Crystal	Space group	Case	Functional	Remark	Result	measured
lonsdaleite (carbon)	-	-	PBEsol	-	G_VRH 532.7 GPa; polycrystalline Young's modulus (Hill) 1147 GPa; elastic modulus C11 1217 GPa; elastic modulus C12 108.0 GPa; elastic modulus C13 18.99 GPa	C (Fd-3m): shear modulus = 535.7 GPa (295 K, Voigt-Reuss-Hill average of measured elastic constants); C (diamond, Fd-3m): Young's modulus = 1141 GPa (indenter tip)
MgZnO2	R-3m	uniaxial strain ∥ [0001]: +2%	HSEsol	-	calculated energy gap 3.88 eV	Mg0.5Zn0.5O (alloy): band gap = 4.5 eV (film)
YIn4N5	I4/mmm	-	AM05	-	density of states within about 0.2 eV of the Fermi energy 0.132 states/eV per atom	-
PdNiSi2	Pmn21	-	PBEsol	-	largest Ni–ligand distance in the first coordination shell 2.802 Å	-
CdZnTe2	P3m1	-	r2SCAN+D3(BJ)	-	G_VRH 18.24 GPa; polycrystalline Young's modulus (Hill) 48.32 GPa; elastic modulus C11 69.62 GPa; elastic modulus C12 34.73 GPa; elastic modulus C13 28.56 GPa	-
GeSiO4	I-4	+2.25% biaxial strain in the (001) plane, other dimensions held	rigid-ion Morse (force field)	doubtful	E(ε) − E(0) 15.07 meV atom⁻¹; avg. in-plane stress (+ = tension) 5.409 GPa	-
AgCo3	Pm-3m	constrained to the RhCo3 lattice	MACE-MPA-0 (machine-learned potential)	-	G_VRH 89.62 GPa; polycrystalline Young's modulus (Hill) 236.4 GPa; elastic modulus C11 284.9 GPa; elastic modulus C12 184.4 GPa; elastic modulus C44 131.9 GPa; Poisson's ratio νH in the Hill approximation 0.319	-
MoReS4	P-6m2	-	PBEsol	-	density of states within about 0.2 eV of the Fermi energy 0.546 states/eV per atom; spin polarization ratio near the Fermi energy 14.01 %; maximum site-projected spin moment 0.332 μ_B	-
palladium (Pd)	Fm-3m	-	PBEsol	-	transverse acoustic velocity vT in polycrystalline form 2.089 km s⁻¹; Debye temperature ΘD from the average sound velocity 287.9 K	transverse speed of sound = 2.005 km/s (cubic, 0 K), Debye temperature = 270 K (resistivity, Bloch-Grüneisen fit, high-temperature value (theta/3 to theta))
Pd2AuIn	Fm-3m	-	r2SCAN	-	V/N 16.8 Å3/atom	-
Ti3Ni3Al2	Pm	uniaxial strain ∥ [001]: +1%	PBE	-	density of states within about 0.2 eV of the Fermi energy 0.882 states/eV per atom	-
TiRu2IrO8	P2/m	-	PBE	-	V/N 10.8 Å3/atom	-
Sn3SiC4	P-43m	-0.8% biaxial strain in the (001) plane	SevenNet-l3i5 (machine-learned potential)	-	V/N 14.6 Å3/atom	-
SnGe	F-43m	+3% biaxial strain in the (001) plane, other dimensions held	PBEsol	-	density of states within about 0.2 eV of the Fermi energy 0.073 states/eV per atom; E(ε) − E(0) 16.86 meV atom⁻¹; avg. in-plane stress (+ = tension) 3.069 GPa	-
Bi3V3N8	Pm	uniaxial strain ∥ [100]: +2.4%	PBE	-	V/N 17.7 Å3/atom	-
CoSbO4	I-4m2	(100) biaxial strain, ε = +1.6%	PBE	-	density of states within about 0.2 eV of the Fermi energy 0.381 states/eV per atom; spin polarization ratio near the Fermi energy -51.95 %; E(ε) − E(0) 5.763 meV atom⁻¹; avg. in-plane stress (+ = tension) 4.825 GPa	-